First-principles data

[r2SCAN meta-GGA] ordered Zn0.75Cd0.25Te0.25Se0.75 (R3m): ΔE_f = -0.73 eV per atom
[SevenNet-0+D3(BJ) (machine-learned potential)] ordered Y2In2Al0.5Ga0.5N5 (P2/m): ΔE_f = -0.81 eV per atom
[LAK] Cd3Hg3Se5Te (P3m1) (remark: doubtful: it includes the strain energy of another functional's geometry): ΔE_f = -0.41 eV per atom
[PET-OMAD-S (machine-learned potential)] RuGe (Pm-3m): ΔE_f = -0.31 eV per atom
[DFT (PBEsol)] ordered Ga0.5Al0.5N (P3m1): ΔE_f = -1.07 eV per atom
[DFT (PBE)] ordered Mg0.5Zn0.5SiO3 (R3): ΔE_f = -2.40 eV per atom
[DFT (PBE)] 3R-niobium diselenide, freestanding sheet, 1 ML (remark: doubtful: it includes the strain energy of another functional's geometry): ΔE_f = -0.84 eV per atom
[PW91] Ge2BiSb3Te8 (Cm) (remark: doubtful: it includes the strain energy of another functional's geometry): ΔE_f = -0.03 eV per atom
[MACE-MPA-0 (machine-learned potential)] ordered Al2.5Ga1.5CO4 (P1): ΔE_f = -2.04 eV per atom
[PBE+D3(BJ)] SnSSe (P21/m), freestanding sheet, 1 ML: ΔE_f = -0.38 eV per atom
[r2SCAN meta-GGA] ordered Sr0.125Ca0.875 (P-6m2): ΔE_f = 0.01 eV per atom
[rev-vdW-DF2] SnHf2S6 (C2/m), freestanding sheet, 1 ML: ΔE_f = -1.22 eV per atom
[DFT-LDA] zinc-blende gallium nitride (F-43m): ΔE_f = -0.81 eV per atom; vs experiment: GaN (P63mc): formation enthalpy -100 kJ/mol
[DFT (PBEsol)] Cd3SeTe2 (Imm2): ΔE_f = -0.44 eV per atom
[PBE+SOC] ordered In0.8Al0.2Sb (I-4) (remark: doubtful: it includes the strain energy of another functional's geometry): ΔE_f = -0.15 eV per atom
[PET-OMat-S (machine-learned potential)] SnSi2Ge3 (Imm2): ΔE_f = 0.05 eV per atom
[DFT (PBE)] PtNi7GeSi3 (Pm): ΔE_f = -0.49 eV per atom
[DFT (PBE)] ordered In0.6Al0.2Ga0.2As (Cm) (remark: doubtful: it includes the strain energy of another functional's geometry): ΔE_f = -0.28 eV per atom
[DFT (PBEsol)] TiTaSi4 (P2/c): ΔE_f = -0.62 eV per atom
[rVV10] PbBr2 (R-3m): ΔE_f = -1.18 eV per atom; vs experiment: PbBr2 (PbCl2 type, Pnma): formation enthalpy -66.2 kcal/mol, or -0.957 eV/atom (298 K)
[DFT-LDA] tetragonal tin monoxide: ΔE_f = -1.39 eV per atom; vs experiment: formation enthalpy -286.8 kJ/mol, or -1.486 eV/atom (tetragonal, 298.15 K)
[PBEsol+D3] In2SeS (P-3m1) (remark: doubtful: it includes the strain energy of another functional's geometry): ΔE_f = -0.54 eV per atom
[r2SCAN meta-GGA] rock-salt zirconium carbide (remark: doubtful: it includes the strain energy of another functional's geometry): ΔE_f = -1.07 eV per atom; vs experiment: formation enthalpy -45 kcal/mol, or -0.976 eV/atom (NaCl type)
[DFT-LDA] ordered Ta0.25Nb0.75N (P-6m2): ΔE_f = -1.55 eV per atom
[SCAN] antifluorite K2PtCl6 (Fm-3m) (remark: doubtful: it includes the strain energy of another functional's geometry): ΔE_f = -1.50 eV per atom; vs experiment: formation enthalpy -1252 kJ/mol (cubic)
[DFT (PBEsol)] Sn3Pt3PdTi4Si (R3m): ΔE_f = -0.81 eV per atom
[rev-vdW-DF2] Sn2AsBr (Pmn21): ΔE_f = -0.41 eV per atom
[DFT-LDA] Sn8PdPt (C222) (remark: doubtful: it includes the strain energy of another functional's geometry): ΔE_f = -0.29 eV per atom
[r2SCAN meta-GGA] Ti2Ag (I4/mmm): ΔE_f = -0.05 eV per atom; vs experiment: formation enthalpy -6.901 kJ/mol (powder, direct synthesis calorimetry)
[DFT (PBEsol)] Bi3SbTe6, freestanding sheet: ΔE_f = -0.16 eV per atom
[DFT-LDA] ordered InAs0.25Sb0.5P0.25 (Pm): ΔE_f = -0.12 eV per atom
[WC] Sn2Fe6GeSi3 (P-6m2) (remark: doubtful: it includes the strain energy of another functional's geometry): ΔE_f = -0.25 eV per atom